[vdW-DF2] zircon-type ScVO4 (I41/amd): mean atomic volume = 12.5 Å^3/atom [experiment: volume = 11.72 Å³/atom (diffraction)]
[DFT-PBEsol] W₅Ti₃ (No. 5): lowest ω_opt(Γ) (< 0 if imaginary) = 130.7 1/cm, electron-phonon interaction constant lambda = 0.461, mean free path of electrons at 300 K = 5.044 nm
[DFT-PBEsol] AlGa₃N₄ (No. 166): lowest ω_opt(Γ) (< 0 if imaginary) = 117.0 1/cm, average lattice thermal conductivity at 300 K = 8.698 W/(m·K), κL perpendicular to c at 300 K = 9.507 W/(m·K), c-axis phonon thermal conductivity κph at T = 300 K = 7.081 W/(m·K), average κL at 300 K (isotopically pure) = 8.735 W/(m·K)
[DFT (r2SCAN)] KRbAs₂F₈ (No. 5): polycrystalline transverse sound velocity = 1.264 km/s, Debye temperature from elastic wave velocities = 162.4 K
[DFT (r2SCAN)] AlGaAg₂Se₄ (No. 82): mean atomic volume = 24.7 Å^3/atom
[DFT-PBEsol] Ti₂TaHfN₄ (No. 25): lowest ω_opt(Γ) (< 0 if imaginary) = 144.7 1/cm, electron-phonon interaction constant lambda = 0.446, mean free path of electrons at 300 K = 5.579 nm
[DFT-PBEsol] CuAgScSi (No. 216): bulk modulus B0 = 120 GPa
[HISS] LiKTe (No. 62): theoretical direct gap Eg,dir = 3.709 eV
[PET-OMat-S (machine-learned potential)] AgCoIn2Bi2 (F222): G_VRH = 16.51 GPa, polycrystalline Young's modulus (Hill) = 45.49 GPa, ν_VRH = 0.378, longitudinal acoustic velocity (polycrystalline average) = 2.928 km/s, polycrystalline transverse sound velocity = 1.297 km/s, Debye temperature from elastic wave velocities = 153.3 K
[optB88-vdW] GaY₄N₅ (No. 71): electron band mass = 0.27 m₀
[DFT-PBEsol] Cr₂Ta (No. 141): mean atomic volume = 13.4 Å^3/atom [experiment: Cr2Ta (P63/mmc): volume = 14.11 Å³/atom (diffraction)]
[DD-r²SCANH] CN (No. 58): theoretical Eg = 5.64 eV
[DFT-PBEsol] AgBSSe (No. 24): mean atomic volume = 17.0 Å^3/atom
[rVV10] CdIn₂F₄ (No. 139), +3.6% (001) biaxial strain, out-of-plane dimension fixed: lowest ω_opt(Γ) (< 0 if imaginary) = 40.88 1/cm
[DFT (r2SCAN)] KLaTi2O6 (C2/m), -1% uniaxial strain along [010]: mean atomic volume = 16.8 Å^3/atom
[SevenNet-0 (machine-learned potential)] FeNi4 (I4/m): lowest ω_opt(Γ) (< 0 if imaginary) = 172.2 1/cm
[DFT-PBEsol] Al₅Ga₂P₄As₃ (No. 160): mean atomic volume = 21.4 Å^3/atom
[hybrid DFT (HSE06)] Ti₂HfN₂ (No. 71) (remark: without LO-TO splitting): highest-frequency Γ mode without LO–TO splitting = 627 1/cm
[hybrid DFT (HSE06)] Li2SiF6 (P-31m): theoretical Eg = 11.20 eV
[DFT (r2SCAN)] AlPdRuMn (No. 216), keeping the MnRuNiAl lattice: mean density of states in a window of roughly ±0.2 eV centred on EF = 0.403 states/eV per atom, mean Fermi speed = 2.369 10⁵ m/s, spin polarization near the Fermi level = 79.28 %, largest atomic spin magnetic moment = 3.620 Bohr magnetons
[hybrid DFT (HSE06)] CaCsCO₃F (No. 187): crystal density = 3.646 g cm⁻³, mean NN distance = 1.843 Å, unit cell dimension a = 5.255 Å, lattice parameter c = 4.799 Å, average nearest-neighbor distance at the 9-coordinate Cs site = 2.992 Å
[WC] Lu₂TeS (No. 160): mean Fermi speed = 3.383 10⁵ m/s
[MS0] IrKS₂ (No. 160), +3% [0001] uniaxial strain: strain energy = 4.795 meV atom⁻¹, σ (uniaxial, tension positive) = 2.623 GPa
[DFT (r2SCAN)] HfTiMnIr (P4mm): crystal density = 13.01 g cm⁻³, mean NN distance = 2.650 Å, unit cell dimension a = 3.103 Å, lattice parameter c = 6.277 Å, average nearest-neighbor distance at the 14-coordinate Ir site = 2.908 Å